L12 MgPt3: calculated and measured properties

Formation energy. Calculations give -0.59 eV/atom with optB86b-vdW, -0.607 eV/atom with rSCAN, -0.646 eV/atom with vdW-DF2, -0.589 eV/atom with r2SCAN+SOC, -0.569 eV/atom with DFT-PBEsol, -0.6 eV/atom with the RPA on formation and cohesion (on PBEsol's orbitals), -0.581 eV/atom with DFT-PBE, -0.623 eV/atom with PET-MAD-S 1.6 (machine-learned potential), -0.606 eV/atom with LAK, -0.593 eV/atom with PET-OMat-S (machine-learned potential), -0.587 eV/atom with OFR2, -0.534 eV/atom with revTPSS, -0.625 eV/atom with DFT-r2SCAN and -0.68 eV/atom with DFT-HSE06. Experiment gives -178 kJ/mol, or -0.4612 eV/atom (formation enthalpy, powder, 298 K, solution calorimetry in tin).

Lattice constant a. Calculations give 3.929 Å with DFT-r2SCAN. Experiment gives 3.906 Å (Cu3Au type).